Calculations on Sn₄SSeTe₂ (R3m) (ε_biax = +3.6% in the (112̄0) plane) with PET-OMat-S (machine-learned potential) yield a mean atomic volume of 31.1 Å³ per atom.

Calculations on thortveitite-type In2Ge2O7 (C2/m) with PET-OMAD-S (machine-learned potential) yield a mean atomic volume of 13.0 Å³ per atom. Measurements on In2Ge2O7 (C2/m) find a volume of 12.73 Å³/atom (300 K, diffraction).

With DFT-PBEsol, we obtain for Al₅As₃P₂ (R3m) a formation energy of -0.49 eV/atom.

Calculations on A15 PtTi₃ (under biaxial strain of +2% in the (111) plane, other dimensions fixed) with DFT-PBEsol yield a density of states within about 0.2 eV of the Fermi energy of 1.278 states/eV per atom, a strain energy E_s of 13.90 meV atom⁻¹ and an average of the two in-plane principal stresses (tension taken as positive) of 6.836 GPa.

Calculations on K₄H₃F (I4/mmm) (at 6 GPa) with DFT-PBEsol (remark: without LO-TO splitting) yield a highest-frequency Γ mode without LO–TO splitting of 811 cm-1.

With DFT-PBEsol, we obtain for Al₂Cu₃Ni₂ (C2/m) a formation energy of -0.32 eV/atom.

Calculations on ScKO₂ (P6₃/mmc) with DFT-HSE06 (remark: doubtful: it includes the strain energy of another functional's geometry) yield a formation energy of -2.88 eV/atom.

Calculations on SnZrBa₂O₆ (P4/mmm) with DFT-HSE06 yield a lattice parameter a of 4.170 Å, a unit-cell edge length c of 8.275 Å, a crystallographic density D_x of 6.701 g cm⁻³ and a mean nearest-neighbor separation of 2.238 Å.

Calculations on PdZr₂Si₂ (Immm) with DFT-r2SCAN yield a density of states within about 0.2 eV of the Fermi energy of 0.571 states/eV per atom.

With DFT (LDA), we obtain for TlCsO₂ (R3̄m) (ε_biax = -1.5% in the (0001) plane) a mean atomic volume of 16.9 Å³ per atom.

Calculations on TiHf₂O₆ (P3̄m1) with HSE06+D3(BJ) yield a calculated E_g of 3.84 eV.

Calculations on GaCu₆Ge (P6̄m2) with DFT-HSE06 yield a formation energy of -0.08 eV/atom.

Calculations on HfCl2Br2 (P2/c) with r²SCAN+D3(BJ) yield a mean atomic volume of 30.3 Å³ per atom.

Calculations on BiLi₄K₂As (Pmm2) with rSCAN yield an electron effective mass m* of 0.19 mₑ.

Calculations on Al₃PdSr₃Ge₂ (P6̄2m) with DFT (LDA) yield a formation energy of -0.59 eV/atom.

Calculations on Ir₃Fe (I4/mmm) with DFT-HSE06 yield a formation energy of -0.18 eV/atom.

With SevenNet-l3i5 (machine-learned potential), we obtain for MgPb2S2Se (Immm) a minimum optical phonon frequency ω_min at the Γ point (imaginary modes negative) of 39.08 cm-1.

With SevenNet-0 (machine-learned potential), we obtain for PbIn₂CaBr₆ (R3) a bulk modulus B of 22 GPa.

Calculations on MgZr3P (Pm-3m) with DFT (LDA) (remark: without LO-TO splitting) yield a highest-frequency Γ mode without LO–TO splitting of 520 cm-1.

With r²SCAN+SOC, we obtain for Pd₂Co₃La (Cmmm) (-3% axial strain in the [010] direction) a net spin moment of 0.84 μB per atom.

Calculations on SnAlTa (Imma) with DFT (LDA) (remark: doubtful: it includes the strain energy of another functional's geometry) yield a TaSn₂–TaAl₂ mixing energy (I4/mcm endmembers as reference) of 35.66 meV atom⁻¹.

Calculations on In₃Ru₆Ta₂Zr (Cmmm) with r²SCAN+SOC yield a mean atomic volume of 16.3 Å³ per atom.

Calculations on VP (P6̄m2) with PBEsol+SOC yield a calculated E_g of 0.00 eV.

With RS-DDH, we obtain for CuPt-ordered InAlP2 (R3m) (at 6 GPa) a calculated E_g of 1.85 eV. In experiments on Al0.5In0.5P (alloy, F-43m), the smallest direct gap is 2.61 eV (film, 6e+17 carriers per cm³, p-type cladding layer in laser structure, photoreflectance).

With optB86b-vdW, we obtain for SnO2 (Ibam) a calculated E_g of 1.45 eV. In the lab, SnO2 (tetragonal) shows a band gap of 3.6 eV (bulk value).

With DFT-r2SCAN, we obtain for Ge₂Sn₅Si (Cmm2) (ε_biax = +1.5% in the (001) plane) a minimum optical phonon frequency ω_min at the Γ point (imaginary modes negative) of 45.25 cm-1.

Calculations on L12 AlCu₃ with OFR2 yield a formation energy of -0.19 eV/atom. In experiments on AlCu3 (phase not stated), the formation enthalpy is -0.182 eV/atom (298 K).

Calculations on Au₂O₃ (Fdd2) with PET-OMAD-S (machine-learned potential) (remark: without LO-TO splitting) yield a highest-frequency Γ mode without LO–TO splitting of 602 cm-1.

With PET-OMat-S (machine-learned potential), we obtain for In2HgTe2 (P21/m) a bulk modulus B of 21 GPa.

Calculations on wolframite-type MoMgO₄ (P2/c) with PET-OMat-S (machine-learned potential) yield a mean atomic volume of 11.2 Å³ per atom. In the lab, MoMgO4 (C2/m) shows a volume of 13.23 Å³/atom (293 K, diffraction).

Calculations on In₃Na₂Br₅ (C2/m) with DFT-PBEsol yield a bulk modulus B of 18 GPa.

With DFT-HSE06, we obtain for Sc₂LuS₃ (P3̄m1) a minimum optical phonon frequency ω_min at the Γ point (imaginary modes negative) of 111.1 cm-1.